DFT results

With MACE-MPA-0+D3(BJ) (machine-learned potential), we obtain for ordered InTe<sub>0.25</sub>Se<sub>0.5</sub>S<sub>0.25</sub> (space group P3m1) a polycrystalline shear modulus in the Voigt-Reuss-Hill approximation of 11.12 GPa, a Young's modulus (Voigt–Reuss–Hill average) of 29.20 GPa, a single-crystal elastic constant C11 of 58.18 GPa, a single-crystal elastic constant C12 of 21.76 GPa, a single-crystal elastic constant C13 of 10.66 GPa and a single-crystal elastic constant C33 of 39.31 GPa.
Calculations on B2 AuMg (space group Pm-3m) with PBE yield a bulk modulus of 83 GPa.
Calculations on ordered Ga<sub>0.5</sub>Al<sub>0.5</sub>N (space group P3m1) with PBEsol yield a CBM effective mass of 0.24 m0.
With PET-OMat-S+D3(BJ) (machine-learned potential), we obtain for Al<sub>3</sub>PAsSb (space group Cm) a formation energy per atom of -0.32 eV/atom.
Calculations on ordered Sn<sub>0.5</sub>Ge<sub>0.5</sub>C<sub>6</sub> (space group R3m) with PET-OMat-S (machine-learned potential) yield a softest optical mode frequency at q = 0 (negative if unstable) of 41.47 cm⁻¹.
Calculations on GaAlAsP (space group Cm) (-1.5% uniaxial strain along [100]) with HSE06@PBE yield a calculated E<sub>g</sub>^dir of 2.370 eV.
With HSE06@PBE, we obtain for Ba<sub>2</sub>SI<sub>2</sub> (space group Ibam) a calculated VBM–CBM gap of 3.69 eV.
Calculations on Sn<sub>2</sub>CO<sub>6</sub> (space group C222) with r2SCAN+D3(BJ)-ATM yield a CBM effective mass of 0.43 m0.
With PW91, we obtain for LaLuO<sub>3</sub> (lanthanum lutetium oxide) (space group P3m1) a harmonic average of the effective mass of holes over crystal directions of 1.196 m0.
In the lab, unstrained SnS2 (CdI2 type, P-3m1) shows a smallest direct gap of 2.88 eV (single crystal, forbidden direct transitions, optical absorption). Calculations on 2H-tin disulfide (+0.8% biaxial strain in the (0001) plane) with GW (G0W0@LDA) yield a calculated E<sub>g</sub>^dir of 2.309 eV.
Calculations on Mo2SSe3 (space group P3m1) with PBE+D3(BJ) yield an a-axis lattice constant of 3.244 Å, a cell parameter along the c axis of 25.11 Å, a mass per unit volume of 6.687 g/cc and a mean NN distance of 2.486 Å.
Calculations on ordered Zr<sub>0.25</sub>Ti<sub>0.75</sub>Co (space group P4/mmm) with PBE yield a calculated band gap on the k-point mesh, which may exceed the true gap (0 if below 0.1 eV) of 0.00 eV.
With r²SCAN, we obtain for ordered Hf<sub>0.5</sub>Zr<sub>0.5</sub>N (space group P-6m2) (remark: doubtful) an average Fermi velocity of 4.678 10⁵ m/s.
Calculations on In<sub>2</sub>AlTe<sub>2</sub>S<sub>2</sub> (space group P3m1) (at 3 GPa) with optB88-vdW yield an electronic DOS g(E<sub>F</sub>) of 0.444 states/eV per atom.
With GW (G0W0@PBE), we obtain for Al<sub>3</sub>PAs<sub>2</sub> (space group P3m1) (+0.5% biaxial strain in the (0001) plane) a calculated E<sub>g</sub>^dir of 2.975 eV.
With PET-OMat-S (machine-learned potential), we obtain for CrFeO3 (space group R3c) a volume of 10.4 Å^3/atom.
Calculations on ordered Hf<sub>0.5</sub>Zr<sub>0.25</sub>Ti<sub>0.25</sub>O<sub>2</sub> (space group P2) (+1.6% uniaxial strain along [001]) with SevenNet-l3i5 (machine-learned potential) yield an energy relative to the unstrained structure of 0.964 meV per atom and an axial stress under uniaxial loading (tensile positive) of 1.436 GPa.
Calculations on a sheet of ordered Hg<sub>0.5</sub>Zn<sub>0.5</sub>Br<sub>2</sub> with HSE06 yield a VBM depth below vacuum of 7.59 eV.
Calculations on PbGe<sub>11</sub> (space group P3m1) with PBEsol yield a volume of 24.5 Å^3/atom.
With GFN1-xTB (tight binding), we obtain for SbGa<sub>5</sub>As<sub>6</sub> (space group P31m) a softest optical mode frequency at q = 0 (negative if unstable) of 45.25 cm⁻¹.
Calculations on WNbSSe<sub>3</sub> (space group P3m1) with PBE+D3(BJ) yield a volume of 19.8 Å^3/atom.
Calculations on NbW<sub>3</sub>S<sub>8</sub> (space group P-6m2) with LDA yield a volume of 17.4 Å^3/atom.
Experimentally, Ni (Fm-3m) has a volume of 10.94 Å³/atom (293 K, diffraction). With LDA, we obtain for Ni (nickel) a volume of 10.1 Å^3/atom.
With PBE, we obtain for Li<sub>2</sub>TaAsO<sub>6</sub> (space group R3) a softest optical mode frequency at q = 0 (negative if unstable) of 178.3 cm⁻¹.